DFT results

formula & space group & system & lab value & theory & result \\
\hline
Ta$_{7}$W & No. 65 & - & - & TM & D(E) averaged from about 0.2 eV below to about 0.2 eV above E$_{F}$ 1.183 states/eV per atom \\
Ru$_{5}$Ge & No. 10 & +2% [010] uniaxial strain & - & HISS & D(E) averaged from about 0.2 eV below to about 0.2 eV above E$_{F}$ 0.648 states/eV per atom; strain energy 4.266 meV atom⁻¹; uniaxial stress (+ tensile, − compressive) 5.546 GPa \\
Zr2VSi2 & P4/mbm & - & - & DFT-LDA & D(E) averaged from about 0.2 eV below to about 0.2 eV above E$_{F}$ 0.588 states/eV per atom \\
WCu$_{4}$ & No. 166 & - & - & r²SCAN & D(E) averaged from about 0.2 eV below to about 0.2 eV above E$_{F}$ 0.413 states/eV per atom \\
Co$_{7}$Au & No. 225 & - & - & r²SCAN & D(E) averaged from about 0.2 eV below to about 0.2 eV above E$_{F}$ 0.959 states/eV per atom; electron spin polarization in an energy window around E$_{F}$ -72.75 %; largest single-site spin moment (m$_{max}$) 1.974 μ_B \\
vanadium tetraphosphide & No. 15 & - & - & PBEsol+SOC & D(E) averaged from about 0.2 eV below to about 0.2 eV above E$_{F}$ 0.448 states/eV per atom \\
A15 Mo$_{3}$Sn & - & (110) biaxial strain, ε = -1.6% & - & HSE & D(E) averaged from about 0.2 eV below to about 0.2 eV above E$_{F}$ 0.465 states/eV per atom; strain energy 11.09 meV atom⁻¹; mean in-plane stress (negative in compression) -6.900 GPa \\
beta-erbium dihydride & - & +2% (110) biaxial strain, out-of-plane dimension fixed & unstrained ErH2 (Fm-3m): ordered moment 2.75 μB (powder, for Er, 166Er Mössbauer hyperfine field) & r²SCAN & D(E) averaged from about 0.2 eV below to about 0.2 eV above E$_{F}$ 0.834 states/eV per atom; mean Fermi speed 1.686 10⁵ m/s; electron spin polarization in an energy window around E$_{F}$ -73.33 %; largest single-site spin moment (m$_{max}$) 2.771 μ_B; strain energy -193.0 meV atom⁻¹; mean in-plane stress (negative in compression) 4.290 GPa \\